Calculated properties

## Ge2Si (I-4m2), +1% (110) biaxial strain
GFN1-xTB (tight binding) results
atomic volume: 23.8 A^3/atom

## Fe2PdNi (P3m1), at 10 gigapascals
DFT (PBEsol) results
atomic volume: 11.6 A^3/atom

## HfSnSi2O8 (Pm)
DFT (PBEsol) results
atomic volume: 10.0 A^3/atom

## LaYO3 (Pnma)
CHGNet 0.3.0 (machine-learned potential) results
atomic volume: 15.6 A^3/atom

## Mg3O2Se (P-3m1)
revTPSS results
atomic volume: 12.9 A^3/atom

## SnGeSi4N8 (Pm), uniaxial [100] strain of +1.2%
GFN1-xTB (tight binding) results
atomic volume: 11.9 A^3/atom

## Mn2STe (R-3m)
DFT (PBEsol) results
atomic volume: 18.0 A^3/atom

## In4NSb3 (P3m1)
DFT (PBEsol) results
atomic volume: 29.5 A^3/atom

## HfTiTa2O8 (C222)
DFT (PBEsol) results
atomic volume: 12.9 A^3/atom

## SnC5Si2 (Cm)
DFT (PBE) results
atomic volume: 10.9 A^3/atom

## PbSiAs2 (R3m)
PBE+D3(BJ) results
atomic volume: 28.4 A^3/atom

## Co2In (P63/mmc), at 16 gigapascals
PET-OMat-S (machine-learned potential) results
atomic volume: 12.8 A^3/atom

## LaBiAl2O6 (I-42m)
r2SCAN meta-GGA results
atomic volume: 10.8 A^3/atom

## WS2 (P63/mmc), -0.75% uniaxial strain along [1-100]
PET-OMat-S+D3(BJ) (machine-learned potential) results
atomic volume: 17.6 A^3/atom
experiment: unstrained WS2 (P63/mmc): volume 17.68 Å³/atom (diffraction)

## Al2B2N3As (P-6m2)
rev-vdW-DF2 results
atomic volume: 13.7 A^3/atom

## RbSr3AsSe2 (P4/mmm)
r2SCAN meta-GGA results
atomic volume: 37.1 A^3/atom